First-principles data

As measured, Ta2O5 (Amm2) has a band gap of 4.0 eV (powder, diffuse reflectance). Ta2O5 (I4/mmm) was studied in PBE0@PBE, where its computed direct gap E_g,dir equals 4.137 eV.

MgZn2O3 (P21/m) was studied in LDA+U (remark: doubtful: it includes the strain energy of another functional's geometry), where its energy per atom referenced to the P2/m atomic arrangement equals 2.252 meV atom⁻¹.